DFT results

Formula & Space group & System & Functional & Remark & Result & experiment \\
\hline
beta′-MoO3 & P2_1/c, no. 14 & neutral vacancy on the Mo sublattice (VMo) (site 1 of 2), 32-atom host supercell, Mo-rich regime & PET-MAD-S 1.6 (machine-learned potential) & - & ΔEf 11.28 eV & - \\
WC-type NbN (11-20) surface & - & 4.4 Å thick layer & GGA-PBE & - & E_vac − EF 3.80 eV & NbN (phase not stated): work function 3.92 eV \\
cubic TiSrO3 & Pm-3m, no. 221 & substitutional Cl impurity at the O site (ClO), substituted fraction x = 1/24 & r2SCAN+D3(BJ)-ATM & doubtful & substitutional energy 4.12 eV & - \\
monoclinic GaAlO3 & C2/m & (001) surface, 11.1 Å film & GGA-PBEsol & - & electron affinity 4.82 eV & - \\
cubic K2SiF6 & Fm-3m, no. 225 & - & r²SCAN & - & atomic volume 14.4 Å³/atom & volume 14.47 Å³/atom (diffraction) \\
Te & P3_121, no. 152 & - & r²SCAN & - & atomic volume 35.7 Å³/atom & volume 34.00 Å³/atom (diffraction) \\
SrH4O3 & Pmc2_1, no. 26 & two-dimensional crystal, number of layers: 2 & PBE+D3(BJ) & - & electron affinity 2.18 eV & - \\
CdSiP2 & P3m1 & neutral Cd-on-P antisite (next to 1 Cd and 3 Si), 36-atom cell & LDA & - & average outward breathing displacement of the defect's nearest neighbours 0.184 Å; largest displacement of a host atom 0.363 Å & - \\
diamond-cubic Ge (111) surface & - & 13.0 Å film with H-terminated surfaces & r²SCAN & - & electron affinity 3.78 eV & - \\
ordered In0.5Ga0.5Te & I4/mcm, no. 140 & - & HSE & - & computed HOMO-LUMO gap 0.039 eV & - \\
ordered Hf0.5Zr0.5W2 & F-43m, no. 216 & - & GGA-PBE & - & ΔEf -0.16 eV atom⁻¹ & - \\
CaGeSi (11-20) surface & R3m, no. 160 & 5.9 Å thick layer & GGA-PBE & - & E_vac − EF 3.57 eV & - \\